Task: estimate the DFT (PBEsol) result for ordered LiTa0.5Nb0.5O2 (space group P-3m1) (2/2 SL).
Answer: mean electronic dielectric constant ε∞ 8.130, lattice thermal conductivity at 300 K, averaged over x, y and z 20.88 W/mK, phonon thermal conductivity perpendicular to the c-axis at 300 K 29.72 W/mK, c-axis phonon thermal conductivity κph at T = 300 K 3.211 W/mK, average κL at 300 K (isotopically pure) 21.12 W/mK and mean long-wavelength refractive index 2.851

Task: estimate the WC result for YCu4Ag (space group F-43m).
Answer: ΔEf -0.25 eV/atom

Q: What does hybrid DFT (HSE06) give for CuLuSi (space group P6_3mc) ((0001) biaxial strain, ε = +1%)?
A: The theoretical band-gap energy is 0.00 eV.

Task: estimate the DSH+SOC result for ordered LuSBr0.5I0.5 (space group Pmm2).
Answer: theoretical direct gap Eg,dir 4.347 eV

Q: What does revM06 give for ordered Ga0.5Al0.5BP2 (space group Amm2) ((001) biaxial strain, ε = -2%)?
A: The theoretical direct gap Eg,dir is 2.747 eV, the strain energy per atom is 9.666 meV atom⁻¹ and the ⟨σ∥⟩ (tension positive) is -4.924 GPa.

Task: estimate the MS-PBEl result for Al2ZnZr (space group P4/mmm) (using the ZrAuAl2 cell parameters).
Answer: DOS within ~0.2 eV of EF 0.257 states/eV per atom

Task: estimate the DFT (PBEsol) result for YInO2 (space group R-3m).
Answer: c13 80.42 GPa, c33 261.6 GPa, c44 24.91 GPa, isotropic Poisson ratio (VRH) 0.348, isotropic aggregate VP 5.208 km s⁻¹ and shear sound speed (polycrystalline) 2.512 km s⁻¹

Task: estimate the DFT (PBEsol) result for AlGa2As3 (space group P3m1) (pressure: 2 GPa) (remark: doubtful: two programs disagree under PBEsol).
Answer: c-axis phonon thermal conductivity κph at T = 300 K 28.52 W/mK

Task: estimate the DFT (r2SCAN) result for Ti5CrSe6 (space group P-31m) (remark: doubtful: it relaxed to a cell whose proportions differ from the given one's by over 8%).
Answer: DOS within ~0.4 eV of EF 0.759 states/eV per atom, spin polarisation near the Fermi level 2.67 %, largest atomic spin magnetic moment 3.834 μ_B and formation energy referenced to the P63/mmc phases of TiSe and CrSe -2.554 meV atom⁻¹

Q: What does hybrid DFT (HSE06) give for Al3PtNb2 (space group Cmmm)?
A: The bulk elastic modulus is 169 GPa.

Task: estimate the DFT (r2SCAN) result for AlPd6Mo (space group P4/mmm).
Answer: DOS within ~0.2 eV of EF 0.474 states/eV per atom, spin polarisation near the Fermi level 56.58 % and largest atomic spin magnetic moment 1.079 μ_B

Task: estimate the DFT (PBEsol) result for NiCo2Si3 (space group C2/m).
Answer: DOS within ~0.2 eV of EF 0.579 states/eV per atom

Q: What does PET-OMat-S (machine-learned potential) give for GeS2 (space group I-42d) ((001) biaxial strain, ε = +1.5%)?
A: The cell volume per atom is 25.9 Å³ per atom.
In the lab, unstrained GeS2 (I-42d) shows a volume of 22.88 Å³/atom (diffraction).

Q: What does DFT (PBEsol) give for Ga4AlN2As3 (space group R3m)?
A: The bulk elastic modulus is 91 GPa.

Q: What does DFT (PBEsol) give for AlTa2B (space group P6_3/mmc) (remark: without LO-TO splitting)?
A: The highest Γ-point phonon frequency is 704 cm-1.

Q: What does hybrid DFT (HSE06) give for HfZr2Rh6Ga3 (space group Immm)?
A: The cell volume per atom is 15.3 Å³ per atom.

Q: What does DFT (r2SCAN) give for Pt2Mo3Ta3 (space group R32)?
A: The shear sound speed (polycrystalline) is 2.653 km s⁻¹ and the Debye temperature ΘD from the average sound velocity is 348.2 K.

Task: estimate the DFT (r2SCAN) result for NbNa2O3F (space group I4mm).
Answer: lowest q = 0 optical phonon frequency ν_opt (minus sign if imaginary) -37.66 cm-1, mean electronic dielectric constant ε∞ 3.424, mean long-wavelength refractive index 1.851 and birefringence (ne − no) -0.327

Task: estimate the BEEF-vdW result for Hf4AsC2S (space group P-6m2).
Answer: ΔEf -1.17 eV/atom

Q: What does PET-MAD-S 1.6 (machine-learned potential) give for SnRaF6 (space group R-3)?
A: The Hill shear modulus is 20.89 GPa, the isotropic Young's modulus in the Voigt–Reuss–Hill (VRH) scheme is 53.96 GPa, the c11 is 81.71 GPa, the c12 is 24.27 GPa, the c13 is 18.27 GPa and the c33 is 104.7 GPa.

Q: What does r2SCAN50 give for Ag2Zn2AlGaTe6 (space group P1)?
A: The cell volume per atom is 29.6 Å³ per atom.

Task: estimate the AM05 result for IrPd2NiGe2 (space group P-4m2).
Answer: DOS within ~0.2 eV of EF 0.373 states/eV per atom

Task: estimate the DFT (PBEsol) result for ordered ZnIn1.5Ga0.5O4 (space group R-3m).
Answer: lowest q = 0 optical phonon frequency ν_opt (minus sign if imaginary) 76.99 cm-1, mean electronic dielectric constant ε∞ 4.699, lattice thermal conductivity at 300 K, averaged over x, y and z 13.39 W/mK, phonon thermal conductivity perpendicular to the c-axis at 300 K 13.11 W/mK, c-axis phonon thermal conductivity κph at T = 300 K 13.94 W/mK and average κL at 300 K (isotopically pure) 13.49 W/mK

Q: What does DFT (PBEsol) give for MoCaSe4 (space group I4_1/a) (remark: doubtful: differences from other cells or methods may come from unequal k-meshes, smearings or other settings)?
A: The Hill shear modulus is 7.94 GPa, the isotropic Young's modulus in the Voigt–Reuss–Hill (VRH) scheme is 22.24 GPa, the c11 is 60.12 GPa, the c12 is 31.91 GPa, the c13 is 29.61 GPa and the c33 is 42.00 GPa.